Computed values

## TiNiAl5 in P4/mmm, Pt_Ni center, 1/4 substitution
TM results
near-Fermi-level density of states (DOS, window half-width ≈ 0.4 eV): 0.475 states/eV per atom

## Al2SbBi in I-42d
vdW-DF2 results
remark: doubtful: the result may owe much to the strain of another method's geometry
calculated electronic band gap: 0.7 eV

## potassium tetrahydroborate in P4_2/nmc
hybrid DFT (HSE06) results
volume: 12 A^3/atom
measured: volume 12.01 Å³/atom (diffraction)

## SrNiGe2 in R-3m, (11-20) surface, 4.0 Å thick layer
hybrid DFT (HSE06) results
near-Fermi-level density of states (DOS, window half-width ≈ 0.2 eV): 0.316 states/eV per atom

## VMn2Ga in Fm-3m, (110) surface, 6.1 Å thick layer
DFT-PBEsol results
remark: doubtful
WF: 4.9 eV

## A15 Nb3Ir, Hf_Ir center, 1/8 substitution
DFT-PBEsol results
near-Fermi-level density of states (DOS, window half-width ≈ 0.4 eV): 0.812 states/eV per atom

## Co2PdNi in P-6m2, (11-20) surface, 6.4 Å thick layer
DFT (r2SCAN) results
WF: 4.5 eV

## V2Al3 in C2/m, neutral Vac_Al center (12-fold site), calculated in a cell of 30 atoms
MS-B86bl results
near-Fermi-level density of states (DOS, window half-width ≈ 0.4 eV): 0.590 states/eV per atom

## Ge2Te3 in R-3m, isolated sheet, layer number N = 1
DFT (r2SCAN) results
WF: 5.0 eV

## HfW2TiO8 in Imm2, neutral V_W center (site 1 of 2), calculated in a cell of 36 atoms
PBEsol+DMFT results
highest long-lived on-site d-electron moment in the paramagnetic (PM) phase: 0.074 μB
maximum instantaneous local moment of a d shell: 1.190 μB

## potassium astatide in Fm-3m, (001) surface, 14.4 Å thick layer
TM results
calculated lowest direct bandgap: 3.332 eV

## Li6UO6 in R-3m, Na substituting for Li, 8.33% Na
hybrid DFT (HSE06) results
calculated largest eigenvalue gap in the neighborhood of the Fermi level: 4.171 eV
calculated energy gap between occupied and unoccupied states: 4.171 eV

## W2S3Te, V substituting for W (next to 5 S and 1 Te) in a sheet, 1 in 12
hybrid DFT (HSE06) results
remark: doubtful
ionisation energy: 6.0 eV

## K5AuI4 in I4/mmm, neutral V_K center (next to 6 I), supercell size: 30 atoms, reference: pure elements
DFT-PBEsol results
E_form: 4.2 eV

## Ti6In2N in P4/mmm, Ga_In center, 1/8 substitution
DFT (r2SCAN) results
near-Fermi-level density of states (DOS, window half-width ≈ 0.4 eV): 1.039 states/eV per atom

## chalcopyrite CuBSe2, (110) surface, 7.4 Å thick layer
DFT (LDA) results
remark: doubtful: it includes the strain energy of another functional's geometry
surface energy per unit area: 0.5 J m⁻²

## ZrPdTe4 in P-3m1, Mo_Zr center, 1/4 substitution
PBEsol+SOC results
near-Fermi-level density of states (DOS, window half-width ≈ 0.4 eV): 0.471 states/eV per atom
total spin magnetic moment of the cell: 2.185 μB
largest on-site spin moment: 1.611 μB
maximum absolute m_orb over all atomic sites: 0.005 μB

## Cd4Zn2S3Te3 in P3m1, neutral O interstitial, 36-atom cell, from the pure elements
hybrid DFT (HSE06) results
remark: doubtful: it includes the strain energy of another functional's geometry
E_form: 0.2 eV

## Ta3Nb8 in C2/m, (001) surface, 18.6 Å film
rev-vdW-DF2 results
WF: 4.2 eV

## Cs2TiBr5I in I4mm, (100) surface, 3.8 Å thick layer
DFT (LDA) results
remark: doubtful: it includes the strain energy of another functional's geometry
surface energy per unit area: 0.2 J m⁻²

## TaPt2SSe5 in P3m1
HSE06+D3(BJ) results
near-Fermi-level density of states (DOS, window half-width ≈ 0.4 eV): 0.173 states/eV per atom

## MgLaY in I4mm, (100) surface, 7.5 Å film
PET-MAD-S 1.6 (machine-learned potential) results
surface energy per unit area: 0.9 J m⁻²

## Ta3Al2C in P4132
PET-MAD-S 1.6 (machine-learned potential) results
formation enthalpy: -0.6 eV/atom

## NiAs-type titanium(II) sulfide, Se_S center, dopant: Se, 4.17%
hybrid DFT (HSE06) results
near-Fermi-level density of states (DOS, window half-width ≈ 0.4 eV): 0.369 states/eV per atom